First-principles data

Calculations on orthorhombic Co2OS (space group No. 59) (on the lattice of Mg2OS) with PBEsol+DMFT (remark: doubtful: a control may not isolate what it is meant to, or may not be quite as described) yield a largest long-lived d-shell local moment in the paramagnetic state of 2.106 μ_B and a largest unscreened (instantaneous) d-shell local moment of 2.325 μ_B.
Calculations on tetragonal Ag2Bi2ZrO4Se2 (space group No. 139) (-0.75% biaxial strain in the (001) plane) with r2SCAN yield a mean atomic volume of 16.5 Å3/atom.
With PBEsol+D3(BJ)+SOC, we obtain for WGe2 (space group I4/mmm) a calculated energy gap of 0.00 eV.
Calculations on monoclinic Cd2MgWO6 (space group No. 14) with HSE06 yield a photon energy at which the absorption coefficient reaches 10 μm⁻¹ of 4.418 eV, a reflectivity R(λ = 589 nm) of 14.94 %, a refractive index n (λ = 589 nm) of 2.260, an optical constant k at λ = 589 nm of 0.000, a refractive index n (λ = 193 nm) of 1.536 and an optical constant k at λ = 193 nm of 1.158.
Calculations on trigonal CdHgSTe (space group No. 156) with PET-MAD-S 1.6 (machine-learned potential) yield a lowest ω_opt(Γ) (< 0 if imaginary) of 27.24 cm⁻¹.
With SevenNet-l3i5 (machine-learned potential), we obtain for ZnRh2Se4 (space group C2/m) a bulk modulus B0 of 65 GPa.
Calculations on orthorhombic Zr2SSe3 (space group No. 25) with GFN1-xTB (tight binding) (remark: doubtful: it relaxed to a cell whose proportions differ from the given one's by over 8%) yield an electronic DOS in a window of about ±0.4 eV centered on the Fermi energy of 0.961 states/eV per atom.
Calculations on Sc2SbS (space group R-3m) with PBEsol yield a mean atomic volume of 20.4 Å3/atom.
Calculations on tetragonal ZrTiPd2 (space group No. 123) (-1.5% biaxial strain in the (001) plane, other dimensions held) with HSE06 yield an electronic DOS in a window of about ±0.2 eV centered on the Fermi energy of 0.596 states/eV per atom and an average band velocity magnitude at EF of 5.303 10⁵ m/s.
Calculations on purple plague (AuAl2) (space group No. 225) (+2% biaxial strain in the (111) plane) with SCAN yield a calculated energy gap of 0.00 eV. As measured, unstrained AuAl2 (Fm-3m) has a band gap of 0 eV (a metal, no gap).
Calculations on trigonal Ru2BiO6 (space group No. 162) (+3% biaxial strain in the (0001) plane) with OFR2 (remark: doubtful: the average over energy may be far from the value at the Fermi level itself, and can even change the other way) yield an electronic DOS in a window of about ±0.2 eV centered on the Fermi energy of 0.748 states/eV per atom.
Calculations on tetragonal ThCuPO (space group No. 129) (-2% biaxial strain in the (110) plane) with PBEsol yield a mean atomic volume of 14.9 Å3/atom.
Calculations on Ni2In-type MnFeGe (space group P63/mmc) (+3% uniaxial strain along [1-100]) with PBEsol yield a mean atomic volume of 11.9 Å3/atom.
With r²SCAN+D3(BJ), we obtain for trigonal Pt5S3Se6Te (space group No. 156) (+2.25% biaxial strain in the (0001) plane, other dimensions held) an electronic DOS in a window of about ±0.4 eV centered on the Fermi energy of 0.247 states/eV per atom, a total energy per atom referenced to zero strain of 14.85 meV atom⁻¹ and a mean in-plane stress (negative in compression) of 5.003 GPa.
With PBEsol, we obtain for trigonal InAl5SbAs5 (space group No. 156) a photon energy at which the absorption coefficient reaches 10 μm⁻¹ of 2.404 eV, a reflectivity R(λ = 589 nm) of 36.19 %, a refractive index n (λ = 589 nm) of 4.002, an optical constant k at λ = 589 nm of 0.257, a refractive index n (λ = 193 nm) of 1.048 and an optical constant k at λ = 193 nm of 2.502.
With revPBE0, we obtain for monoclinic NaLiMgZrSe4 (space group No. 10) a calculated lowest direct band-gap energy E_dir of 2.083 eV.
Calculations on tetragonal Zr4TaC5 (space group No. 87) with r2SCAN yield an electronic DOS in a window of about ±0.2 eV centered on the Fermi energy of 0.180 states/eV per atom.
Calculations on trigonal HfTi3Sn2 (space group No. 164) (P-3m1 order with 43% unlike pairs) with rSCAN yield an electronic DOS in a window of about ±0.4 eV centered on the Fermi energy of 0.770 states/eV per atom.
With PBEsol, we obtain for L12 Fe3Ga (space group Pm-3m) (+1.5% uniaxial strain along [111], other dimensions held) an electronic DOS in a window of about ±0.2 eV centered on the Fermi energy of 0.548 states/eV per atom, an average band velocity magnitude at EF of 2.663 10⁵ m/s, a spin polarization ratio near the Fermi energy of -13.28 %, a highest spin moment of any atom of 2.329 μ_B, a total energy per atom referenced to zero strain of 2.525 meV atom⁻¹ and an applied uniaxial stress (σ > 0 for tension) of 5.199 GPa. As measured, unstrained Fe3Ga (Fm-3m) has an ordered moment of 2.18 μB (for Fe, 298 K, site D).
Calculations on triclinic C34H54Se2 (space group No. 2) with LDA yield a reciprocal of the direction-averaged inverse hole effective mass of 3.345 m₀.
With HSE06@PBE, we obtain for trigonal SrAlGeH (space group No. 156) (-1% biaxial strain in the (10-10) plane) a calculated energy gap of 1.16 eV.
Calculations on rhombohedral Ag2AuSn4 (space group No. 166) (at 2.5 GPa) with r2SCAN yield an electronic DOS in a window of about ±0.2 eV centered on the Fermi energy of 0.401 states/eV per atom.
Calculations on NiPS3 (space group C2/m) with r²SCAN+rVV10 yield a highest spin moment of any atom of 1.356 μ_B. Measurements on it find an ordered moment of 1.05 μB (for Ni, by neutron diffraction).
With v2-sregTM, we obtain for monoclinic Zr3HfSe2Te6 (space group No. 10) (+1.2% biaxial strain in the (010) plane) an electronic DOS in a window of about ±0.4 eV centered on the Fermi energy of 0.245 states/eV per atom.